Calculated properties

## AlCaHSn (P3m1, #156)
r2SCAN+rVV10 results
E_f: -0.46 eV atom⁻¹

## stibiotantalite (O4SbTa)
r2SCAN results
average volume per atom: 13.6 Å3/atom
experiment: O4SbTa (Pnna): volume = 13.37 Å³/atom (diffraction)

## B4La2Ni3Ru3 (P6/mmm, #191)
r2SCAN results
average volume per atom: 12.7 Å3/atom

## Au3GeSr (P4mm, #99)
r2SCAN results
average volume per atom: 22.2 Å3/atom
experiment: Au3GeSr (P4/nmm): volume = 21.61 Å³/atom (173 K, diffraction)

## IrRhTe2 (P-3m1, #164)
r2SCAN+rVV10 results
magnetic moment per atom: 0.00 μB per atom

## Rb2ZrS3 (Cmcm)
r2SCAN+rVV10 results
E_f: -1.74 eV atom⁻¹

## K2Pd3Se4 (Fddd, #70), temperature: 300
Boltzmann equation in PET-MAD, on a structure that the potential relaxed and DFT didn't results
orientationally averaged κph at T = 300 K from the BTE with MLIP force constants: 0.72 W/m-K
largest principal value of the lattice thermal conductivity tensor at 300 K (machine learning interatomic potential, phonon BTE): 0.97 W/m-K
MLIP-BTE phonon thermal conductivity at 300 K, minimised over all directions: 0.27 W/m-K
lattice thermal conductivity anisotropy ratio κ_max/κ_min at 300 K (BTE, machine-learned potential): 3.54
isotopically pure mean κL at 300 K (MLIP, BTE): 0.73 W/m-K
MLIP-BTE average phonon linewidth normalized by frequency at 300 K: 3.8 %

## CaPdSi3 (Cmm2, #35)
anisotropic Eliashberg theory in r2SCAN results
anisotropic Migdal–Eliashberg critical temperature Tc calculated with r²SCAN: 2.2 K

## LiMo3O12V (R3, #146)
r2SCAN+rVV10 results
density ρ: 4.52 g/cm³
atomisation energy per atom: 5.65 eV atom⁻¹

## NbO8Rb3 (I-42m, #121)
r2SCAN results
average volume per atom: 16.7 Å3/atom

## FeCoAs (P-62m)
r2SCAN results
density ρ: 8.43 g/cm³
formation energy with respect to competing phases: 201 meV atom⁻¹
atomisation energy per atom: 4.12 eV atom⁻¹
density of states at the Fermi level: 0.28 per eV per atom

## NbO2 (I41/amd, #141)
PBEsol, harmonic results
lowest non-acoustic phonon frequency at Γ using the PBEsol functional (negative values denote imaginary modes): 177 1/cm
PBEsol maximum zone-center phonon frequency without the nonanalytic term: 550 1/cm
minimum phonon wavenumber over wave vectors that double the unit cell (DFT-PBEsol, negative when imaginary): -126 1/cm
largest imaginary phonon frequency from PBEsol (shown as negative, 0 if none): -126 1/cm
maximum lattice vibrational frequency at the PBEsol level: 701 1/cm

## MgPdSb (P63mc, #186)
r2SCAN results
median-to-maximum ratio of the plasma frequencies along the three principal axes: 1
CIELAB a* − b*: 41

## Au2Se (Pn-3m, #224)
HSE06 results
calculated band-gap energy: 2.81 eV

## brannerite-type CdV2O6 (C2/m)
r2SCAN+rVV10 results
density ρ: 4.89 g/cm³
formation energy with respect to competing phases: -31 meV atom⁻¹
atomisation energy per atom: 5.49 eV atom⁻¹
experiment: density = 4280 kg/m³

## Pt2ZnGe3 (P-4m2)
r2SCAN results
magnetic moment per atom: 0.00 μB per atom